{"compound": "ordered Mg0.4Hg0.2Zn0.4O", "space_group": "R3m, rhombohedral", "system": "at 6 GPa", "method": "r2SCAN", "(V − V_0)/V_0 [%]": -4.284}
{"compound": "TiCoGe", "space_group": "P-62m, hexagonal", "system": "(0001) biaxial strain, ε = +2.4%", "method": "PBEsol", "lowest q = 0 optical phonon frequency ν_opt (minus sign if imaginary) [cm⁻¹]": -44.65}
{"compound": "Ta2MoZn", "space_group": "P4/mmm, tetragonal", "method": "PET-MAD-S 1.6 (machine-learned potential)", "single-crystal elastic constant C44 [GPa]": 77.84, "Poisson's ratio from the Hill-averaged bulk and shear moduli": 0.326, "isotropic aggregate V_P [km s⁻¹]": 4.532, "transverse elastic wave velocity in the polycrystal [km s⁻¹]": 2.305, "Θ_D (elastic) [K]": 303.5}
{"compound": "barium oxide", "space_group": "P63/mmc, hexagonal", "method": "HSE06", "lowest q = 0 optical phonon frequency ν_opt (minus sign if imaginary) [cm⁻¹]": 82.29}
{"compound": "ordered Cd0.8Hg0.2S0.2Se0.8", "space_group": "R3m, rhombohedral", "method": "HSE06", "remark": "without LO-TO splitting", "ω_max(Γ) [cm⁻¹]": 274}
{"compound": "Ba3WO6", "space_group": "R-3", "method": "PBEsol", "compression modulus [GPa]": 89}
{"compound": "VFe2Rh", "space_group": "I4/mmm", "method": "r2SCAN", "remark": "doubtful", "lowest q = 0 optical phonon frequency ν_opt (minus sign if imaginary) [cm⁻¹]": 160.2}
{"compound": "Li2ThGeSe3S", "space_group": "Pm, monoclinic", "method": "revTPSS", "m_e* [m0]": 0.72}
{"compound": "RbLiO", "space_group": "F-43m, cubic", "method": "vdW-DF-cx", "cell volume per atom [Å³ per atom]": 18, "observed": "RbLiO (Pnma): volume 17.11 Å³/atom (diffraction)"}
{"compound": "fergusonite lutetium niobate", "space_group": "C2/c, monoclinic", "system": "+2.4% strain applied along the [100] axis", "method": "r2SCAN", "strain energy per atom [meV/atom]": 1.730, "uniaxial tensile stress (negative in compression) [GPa]": 1.440}
{"compound": "TiInSeS", "space_group": "R3m, rhombohedral", "method": "r²SCAN-L", "cell volume per atom [Å³ per atom]": 22}
{"compound": "Sc2CdSe4", "space_group": "Fd-3m, cubic", "method": "r2SCAN", "ΔH_f [eV per atom]": -1.6}
{"compound": "ordered Mg0.2Hg0.8S0.2Te0.8", "space_group": "Imm2, orthorhombic", "system": "-1% strain applied along the [001] axis", "method": "PBEsol", "cell volume per atom [Å³ per atom]": 32}
{"compound": "Hf2Ta3VC4", "space_group": "C2, monoclinic", "method": "MS-B86bl", "cell volume per atom [Å³ per atom]": 13}
{"compound": "Ga3P2As", "space_group": "I-4m2, tetragonal", "system": "(001) biaxial strain, ε = -1%", "method": "SCAN", "cell volume per atom [Å³ per atom]": 21}
{"compound": "zinc aluminum telluride", "space_group": "P-42m, tetragonal", "method": "DD-PBE0", "calculated direct gap E_g,dir [eV]": 2.228}
{"compound": "Ta2V4N3", "space_group": "C2/m, monoclinic", "method": "r²SCAN+SOC", "ΔH_f [eV per atom]": -1.0}
{"compound": "ordered Ga0.5Al0.5N", "space_group": "Cm, monoclinic", "system": "+2.25% strain applied along the [100] axis", "method": "PBEsol", "remark": "without LO-TO splitting", "ω_max(Γ) [cm⁻¹]": 690}
{"compound": "Ca2CdSe2F2", "space_group": "P-4m2, tetragonal", "method": "LDA", "cell volume per atom [Å³ per atom]": 19}
{"compound": "PbZn3TeS3", "space_group": "Pm, monoclinic", "method": "r²SCAN+SOC", "cell volume per atom [Å³ per atom]": 24}
{"compound": "RbMgH2Cl", "space_group": "P4/mmm, tetragonal", "method": "LDA", "cell volume per atom [Å³ per atom]": 17}
{"compound": "Lu2InSn3O6", "space_group": "C2/m, monoclinic", "system": "(010) biaxial strain, ε = -3%", "method": "r2SCAN", "remark": "doubtful", "strain energy per atom [meV/atom]": 22.40}
{"compound": "Pb3Ge2Si", "space_group": "Imm2, orthorhombic", "method": "PBEsol", "lowest q = 0 optical phonon frequency ν_opt (minus sign if imaginary) [cm⁻¹]": 32.43}
{"compound": "Pd2Si", "space_group": "P4/nmm", "method": "rSCAN", "mean density of states in a window of roughly ±0.2 eV centred on E_F [states/eV per atom]": 0.128, "structural energy difference relative to the P-62m form [meV/atom]": 65.54}
{"compound": "Sc3Au", "space_group": "Pm-3n, cubic", "method": "PBEsol+SOC", "mean density of states in a window of roughly ±0.2 eV centred on E_F [states/eV per atom]": 1.556}
{"compound": "Cs3Au3P2", "space_group": "R-3m, rhombohedral", "system": "+2.25% strain applied along the [11-20] axis", "method": "HSE06", "lattice parameter c [Å]": 20.25, "crystal density [g cm⁻³]": 6.474, "mean nearest-neighbour distance [Å]": 2.858, "distance from gold to the closest atom in its first coordination shell [Å]": 2.385, "longest Au–X distance (X = first-shell neighbor) [Å]": 2.387, "average Poisson strain [%]": -0.647}
{"compound": "monoclinic ZrO2", "space_group": "P21/c", "method": "PBE0", "calculated direct gap E_g,dir [eV]": 6.021, "observed": "smallest direct gap 5.3 eV (monoclinic, electron energy loss spectroscopy)"}
{"compound": "V6IrCo", "space_group": "Pm-3, cubic", "method": "r2SCAN", "cell volume per atom [Å³ per atom]": 13}
{"compound": "NiPdCu8In2", "space_group": "Immm, orthorhombic", "method": "HSE06", "remark": "doubtful: the cell and its end members may not have kept one structure", "mixing energy relative to PdCu4In and NiCu4In in the P6/mmm structure [meV/atom]": 1.165}
{"compound": "W2CuGa", "space_group": "Pmmm, orthorhombic", "method": "PET-MAD-S 1.6 (machine-learned potential)", "ΔH_f [eV per atom]": 0.3}
{"compound": "PdPbF6", "space_group": "R-3m", "method": "PBEsol", "lowest q = 0 optical phonon frequency ν_opt (minus sign if imaginary) [cm⁻¹]": -53.41}
{"compound": "Zr4S2TeSe5", "space_group": "P1", "method": "rVV10", "remark": "doubtful: it relaxed to a cell whose proportions differ from the given one's by over 8%", "Voigt–Reuss–Hill shear modulus [GPa]": 21.02, "Hill Young's modulus E_H [GPa]": 52.06, "highest phonon frequency at q = 0 for the cell used in the calculation [cm⁻¹]": 282.1, "mixing energy relative to Zr2SSe3 and Zr2STe3 in the Cm structure [meV/atom]": 5.276, "Poisson's ratio from the Hill-averaged bulk and shear moduli": 0.238}